- Sn3GeO5 [P21]: r2SCANh total magnetic moment per atom 0.00 μ_B/atom
- MoVCrO7(010) surface [No. 2]: r2SCAN+U ionisation energy 6.86 eV
- brucite Mg(OH)2 [P-3m1]: r2SCAN enthalpy of formation -1.87 eV/atom [experiment: formation enthalpy = -924.66 kJ/mol (298 K)]
- CdSnTeO6 [P312]: HSE06 enthalpy of formation -1.26 eV/atom
- NbZr4C4 [No. 87]: PBEsol shear modulus of elasticity 133 GPa, elastic modulus (E) 328 GPa
- HgCu2GeSe2S2 [No. 5]: r2SCAN V/N 21.5 Å³ per atom
- wurtsalt ZrZnN2(11-20) surface: r2SCAN surface formation energy 1.60 J m⁻²
- Sr8Pt8Te9O47 [P1], no spin: r2SCANh theoretical E_gap 2.63 eV
- Mn3Ba4O10 [No. 64], neutral manganese-site vacancy (V_Mn), Mn-rich: r2SCAN+U E_form 8.45 eV
- CdAuRb2 [No. 160]: r2SCAN+rVV10 shear modulus of elasticity 3 GPa, elastic modulus (E) 7 GPa
- CdAg2SiTeSe3 [No. 1]: HSE06 enthalpy of formation -0.43 eV/atom
- sinoite (disilicon dinitride oxide), chlorine interstitial (Cl_i): the study of a defect (r2SCAN, against HSE06's band edges) defect formation energy (DFE) with EF at the center of the band gap, under defect-favoring growth conditions 2.79 eV, chlorine interstitial defect formation energy relative to the pure element, with the Fermi level at midgap 1.41 eV
- Al7Ag16YB8O32 [No. 82]: HSE06 enthalpy of formation -1.75 eV/atom
- Al2Ca3Ge3O12 [No. 230]: HSE06 theoretical min. direct gap 5.68 eV [experiment: optical gap = 6.0 eV (garnet, approximate, absorption edge near 210 nm, diffuse reflectance)]
- CuAgSe4 [No. 11]: rev-vdW-DF2 enthalpy of formation -0.06 eV/atom
- TlPd2(210) surface [No. 62]: r2SCAN r²SCAN ΔE_ads(H) -0.57 eV, r²SCAN ΔE_ads(S) -1.178 eV, difference in adsorption energies (H minus S) at the r²SCAN level 0.61 eV
- Hf3GeO8 [No. 121]: HSE06, of the electrons alone, at long wavelengths Δn 0.065, optical refractive index 2.067
- FeLi3HP2O8 [No. 2]: r2SCAN+U maximum local magnetic moment 3.45 μB, μ0M 0.00 T, E(lowest non-FM order) − E(FM) -1 meV per magnetic atom
- AuMg [No. 160], spin-unpolarized: r2SCAN V/N 17.9 Å³ per atom [experiment: AuMg (Pm-3m): volume = 17.48 Å³/atom (diffraction)]
- Rb5NdO4 [Pmmn]: HSE06 (remark: 4f levels left out) theoretical E_gap 2.92 eV
- ordered MgTe0.75Se0.25 [No. 25]: r2SCAN+rVV10 bulk modulus B 41 GPa
- InYBa2Se5(100) surface [No. 36]: r2SCAN+rVV10 semilocal ionization energy 5.03 eV, electron affinity at the semilocal level 3.45 eV
- In3Tb10Sb3(11-22) surface [No. 189]: r2SCAN+rVV10 surface formation energy 1.25 J m⁻²
- MgCu2SiSe3S [No. 8], arsenic dopant on a silicon site (As_Si): r2SCAN, against HSE06's band edges donor level below the CBM 1.40 eV, acceptor ionization energy 1.34 eV, depth of the defect's deepest level from the nearer band edge 0.88 eV